Computed values

Zn5Cu4 (I4/mmm), at 8 GPa by r2SCAN → mean atomic volume 12.0 A^3/atom
AgAlSe2 (P63/mmc) by r2SCAN → mean atomic volume 23.2 A^3/atom; vs experiment: AgAlSe2 (I-42d): volume = 23.83 Å³/atom (diffraction)
InRuAs (P-62m) by PBEsol → mean atomic volume 17.2 A^3/atom
Co3Si2 (R-3m) by r2SCAN → mean atomic volume 11.7 A^3/atom
TiPt4 (I4/m) by EAM (force field) → mean atomic volume 15.4 A^3/atom
Ta2O5 (Pmmn) by PET-OMat-S (machine-learned potential) → mean atomic volume 14.1 A^3/atom; vs experiment: Ta2O5 (Pmmm): volume = 12.73 Å³/atom (diffraction)
SrAg4P2 (R-3m) by HSE06 → mean atomic volume 20.0 A^3/atom
Cs2NaGaCl6 (Fm-3m) by PBEsol → mean atomic volume 27.0 A^3/atom
Ba2Cd3AuGe4 (C222) by vdW-DF3-opt1 → mean atomic volume 23.8 A^3/atom
In2Al5As4Bi3 (R3m) by revPBE0+SOC → mean atomic volume 28.5 A^3/atom
Al5N2As3 (Imm2) by PET-MAD-S 1.6 (machine-learned potential) → mean atomic volume 16.8 A^3/atom
ordered Mg0.6Zn0.4Se0.4Te0.6 (R3m), (10-10) biaxial strain, ε = +1% by r2SCAN → mean atomic volume 29.2 A^3/atom
monoclinic HfO2 (P21/c), at 2 GPa by PET-MAD-S 1.6 (machine-learned potential) → mean atomic volume 11.5 A^3/atom; vs experiment: HfO2 (P21/c) at ambient pressure: volume = 11.53 Å³/atom (diffraction)
V2AlC MAX phase, under uniaxial strain of +3% in the [1-100] direction by PET-MAD-S 1.6 (machine-learned potential) → mean atomic volume 12.1 A^3/atom
CsPbBr3 (R-3c), (0001) biaxial strain, ε = -1.5% by HSE06 → mean atomic volume 41.2 A^3/atom; vs experiment: unstrained CsPbBr3 (Pnma): volume = 39.83 Å³/atom (diffraction)
Ca2SF2 (P-3m1) by LDA → mean atomic volume 16.2 A^3/atom
wurtzite BP (P63mc) by WC → mean atomic volume 11.8 A^3/atom; vs experiment: BP (F-43m): volume = 11.68 Å³/atom (diffraction)
ordered Cd2Sn0.5Ge0.5O4 (C2/m), (010) biaxial strain, ε = +1% by HSE06 → mean atomic volume 13.4 A^3/atom
KBiS2 (P-3m1) by PET-MAD-S 1.6+D3(BJ) (machine-learned potential) → mean atomic volume 27.0 A^3/atom; vs experiment: KBiS2 (R-3m): volume = 27.18 Å³/atom (293 K, diffraction)
NiAuIn4 (P4/mmm) by PBEsol → mean atomic volume 21.1 A^3/atom
Ta2NbSi (Ama2), -1% biaxial strain in the (010) plane by PBEsol → mean atomic volume 16.1 A^3/atom
BaGa2O4 (C2) by PBEsol → mean atomic volume 15.6 A^3/atom
LaTiC (Pmmn) by r2SCAN → mean atomic volume 21.0 A^3/atom
MgCdZn3S5 (R3m) by PET-OMat-S+D3(BJ) (machine-learned potential) → mean atomic volume 21.1 A^3/atom